First-principles data

Compound & Symmetry & Case & Method & Remark & Result & observed \\
\hline
Pb3Zn2Sn3S8 & Cm & - & DFT-r2SCAN & doubtful: it includes the strain energy of another functional's geometry & formation energy -0.52 eV per atom & - \\
rhombohedral Pb5Hf3Ti2O15 & R3m, #160 & at 5 gigapascals & DFT-r2SCAN & - & calculated smallest direct gap 2.962 eV & - \\
CdZnTe2 & P-4m2 & +3% uniaxial strain along [110] & DFT-r2SCAN & - & volume 32.0 Å³ per atom & - \\
tetragonal Ba2TlO3F & P4/nmm, #129 & - & DFT-r2SCAN & - & formation energy -2.45 eV per atom & - \\
orthorhombic C2H3As & Cmc2_1, #36 & - & vdW-DF3-opt1 & - & calculated smallest direct gap 2.537 eV & - \\
cubic MoZn12 & Im-3, #204 & - & DFT-HSE06 & - & calculated band gap 0.00 eV & - \\
hexagonal UCuSn & P6_3/mmc, #194 & - & DFT-HSE06 & - & density of states within about 0.2 eV of the Fermi level 0.478 states/eV per atom; spin polarisation near the Fermi level 13.97 %; largest spin moment on one atom 2.387 μB & - \\
hexagonal Hf3Pt2NiAl3 & P-62m, #189 & ε_[0001] = +2.4%, uniaxial & DFT-r2SCAN & - & density of states within about 0.2 eV of the Fermi level 0.356 states/eV per atom & - \\
triclinic C20H13Br2N & P-1, #2 & - & HSE06+D3 & - & volume 12.0 Å³ per atom & - \\
trigonal KWOsO6 & P312, #149 & - & TM & - & magnetic moment 0.33 μB per atom & - \\
monoclinic RbCrSe2 & C2/c, #15 & - & DFT-PBEsol & - & magnetic moment 0.00 μB per atom & - \\
K2AlGaSe4 & C2 & C2 order with 33% unlike pairs & DFT-PBEsol & - & energy relative to the C2 order with 100% unlike pairs -1.053 meV/atom & - \\
monoclinic Ga2AlP3 & Cm, #8 & - & PBEsol+D3 & doubtful & electron effective mass 0.28 electron masses & - \\
trigonal SrPdPO6 & P312, #149 & - & r2SCAN+rVV10 & - & formation energy -1.80 eV per atom & - \\
trigonal CaNa2Se2 & P-3m1, #164 & - & PET-OMAD-S (machine-learned potential) & without LO-TO splitting & highest zone-center phonon 211 cm⁻¹ & - \\
trigonal K2PuCl6 & P-3m1, #164 & - & DFT-PBEsol & - & volume 28.5 Å³ per atom & K2PuCl6 (C2/m): volume = 31.14 Å³/atom (diffraction) \\